Simulation summary

rhombohedral InSe2SnZn3 (space group R-3m, No. 166), on the lattice of Ni3InSnSe2
functional: GGA-PBEsol
avg. NN distance r_NN: 2.579 Å
average of the 2 shortest interatomic distances from the Zn site: 2.524 Å

monoclinic Ba2Br2CN2 (space group C2/m, No. 12), -1.5% biaxial strain in the (001) plane
functional: r²SCAN
remark: without LO-TO splitting
highest optical phonon frequency at Γ: 2006 cm⁻¹

MoRu4Al3 (space group P4/mmm)
functional: HSE
elastic modulus C33: 457.5 GPa
elastic modulus C44: 120.1 GPa
Poisson's ratio (Voigt–Reuss–Hill average): 0.274
longitudinal acoustic velocity (polycrystalline average): 6.965 km s⁻¹
v_t (polycrystal): 3.885 km s⁻¹
Debye temperature (elastic): 541.4 K

chalcopyrite silver thioaluminate, at 1.5 GPa
functional: AM05
remark: without LO-TO splitting
highest optical phonon frequency at Γ: 443 cm⁻¹

triclinic AlMnS2ScSe2 (space group P1, No. 1)
functional: evGW0@r²SCAN
theoretical bandgap energy: 4.13 eV

trigonal Ag2SrZn2Zr (space group P-3m1, No. 164)
functional: HSE
E_f: -0.17 eV/atom

monoclinic CN3Nb2Ti2 (space group Pm, No. 6)
functional: RPA@r²SCAN
E_f: -1.03 eV/atom

rhombohedral NRbS3 (space group R3m, No. 160)
functional: GGA-PBEsol
remark: without LO-TO splitting
highest optical phonon frequency at Γ: 806 cm⁻¹

tetragonal Cd2Cl7Na3 (space group I4/mmm, No. 139)
functional: GGA-PBEsol
average electron effective mass: 0.44 m_e

BaCu2O4 (space group I41/a)
functional: PET-OMat-S (machine-learned potential)
frequency of the lowest Γ-point optical mode (negative values denote imaginary frequencies): 101.6 cm⁻¹
average lattice thermal conductivity at 300 K: 6.247 W/(m K)
κ_L perpendicular to c at 300 K: 6.457 W/(m K)
c-axis lattice thermal conductivity at 300 K: 5.827 W/(m K)
average lattice thermal conductivity of the isotopically pure crystal at 300 K: 6.278 W/(m K)

trigonal HMgPRa (space group P3m1, No. 156), -0.5% biaxial strain in the (0001) plane
functional: rVV10+SOC
theoretical bandgap energy: 1.96 eV

rhombohedral Cl6MgW (space group R-3, No. 148)
functional: r²SCAN
average DOS within approximately ±0.2 eV of the Fermi level: 1.296 states/eV per atom
VRH shear modulus G: 22.21 GPa
isotropic Young's modulus in the Voigt–Reuss–Hill (VRH) scheme: 53.98 GPa
elastic modulus C11: 54.36 GPa
elastic modulus C12: 11.20 GPa
elastic modulus C13: 21.98 GPa

Sc2AlGaN4 (space group C2/m), +1.2% biaxial strain in the (001) plane
functional: HSE
theoretical lowest direct band-gap energy E_dir: 2.705 eV

trigonal Cu3S5SeY3 (space group P31m, No. 157)
functional: GGA-PBEsol
average electron effective mass: 0.14 m_e

Co2NiSi6 (space group P-3m1)
functional: LDA
average DOS within approximately ±0.2 eV of the Fermi level: 0.217 states/eV per atom

hexagonal Ag4V3 (space group P6/mmm, No. 191)
functional: PET-MAD-S 1.6 (machine-learned potential)
B_0: 112 GPa

Li2PbGeS3Se (space group Cm)
functional: GGA-PBEsol
frequency of the lowest Γ-point optical mode (negative values denote imaginary frequencies): 26.67 cm⁻¹
average high-frequency dielectric constant: 8.365
long-wavelength refractive index n_∞ averaged over polarisation directions: 2.892

rhombohedral AlInO6TiZn (space group R3, No. 146)
functional: MACE-MPA-0 (machine-learned potential)
B_0: 133 GPa

trigonal Co2Ge2In (space group P-3m1, No. 164)
functional: vdW-DF-cx
average DOS within approximately ±0.2 eV of the Fermi level: 0.354 states/eV per atom

In3P2 (space group R-3m)
functional: MS-B86bl
average DOS within approximately ±0.2 eV of the Fermi level: 0.234 states/eV per atom

Rb2CaCl2I2 (space group I4/mmm)
functional: r²SCAN+D3(BJ)
volume: 37.4 Å^3/atom

CoPt (space group Pmma)
functional: rev-vdW-DF2
remark: not the ground state
net magnetic moment μ: 0.00 μB/atom
measured: CoPt (CuAu type, P4/mmm): saturation moment per atom = 1 μB (0 K, ordered state)

Y2C electride (space group R-3m), -0.8% biaxial strain in the (0001) plane
functional: HSE12s
theoretical bandgap energy: 0.00 eV
measured: unstrained Y2C (R-3m): band gap = 0 eV (metallic, no gap)

orthorhombic GaIn2Pd3Rh3Zn3 (space group Cmm2, No. 35)
functional: PET-OMat-S (machine-learned potential)
E_f: -0.50 eV/atom

tetragonal NOSrY (space group P4/mmm, No. 123)
functional: BLYP
frequency of the lowest Γ-point optical mode (negative values denote imaginary frequencies): -171.1 cm⁻¹

tetragonal PdZn2Zr3 (space group P4mm, No. 99)
functional: HSE
remark: doubtful: it includes the strain energy of another functional's geometry
E_f: -0.43 eV/atom

hexagonal zinc telluride (space group P6_3mc, No. 186), at 0.5 GPa
functional: HSEsol
theoretical bandgap energy: 2.18 eV
measured: ZnTe (P63mc): band gap = 2.3 eV (nanostructure, micro-photoluminescence of single nanowires at room temperature)

monoclinic BeMg3S2SeTe (space group Cm, No. 8), +0.8% uniaxial strain along [010]
functional: r²SCAN
unit-cell parameter a: 14.71 Å
length of lattice vector b: 4.118 Å
cell length c: 7.021 Å
ρ_calc: 3.081 g/cm³
avg. NN distance r_NN: 2.348 Å
shortest Te–X distance (X in the first shell): 2.493 Å

hexagonal KO2Y (space group P6_3/mmc, No. 194)
functional: GGA-PBEsol
frequency of the lowest Γ-point optical mode (negative values denote imaginary frequencies): 53.00 cm⁻¹
average lattice thermal conductivity at 300 K: 8.668 W/(m K)
κ_L perpendicular to c at 300 K: 10.74 W/(m K)
c-axis lattice thermal conductivity at 300 K: 4.520 W/(m K)
average lattice thermal conductivity of the isotopically pure crystal at 300 K: 8.734 W/(m K)

zinc-blende magnesium telluride, +2.4% uniaxial strain along [110], other dimensions held
functional: LC-ωPBE
theoretical lowest direct band-gap energy E_dir: 7.659 eV
measured: unstrained MgTe (F-43m): band gap = 3.5 eV (quoted in the Experimental column of Table 1)

tetragonal Cl5Rb2Sc (space group P4/mmm, No. 123)
functional: N12-SX
theoretical lowest direct band-gap energy E_dir: 4.957 eV

orthorhombic FeO3Ti (space group Amm2, No. 38)
functional: r²SCAN
remark: doubtful: the run may have ended in a false, metastable or unconverged electronic or spin state; without LO-TO splitting
highest optical phonon frequency at Γ: 623 cm⁻¹
measured: FeO3Ti (ilmenite, R-3): highest zone-centre phonon = 681.7 cm⁻¹ (300 K, Raman spectroscopy)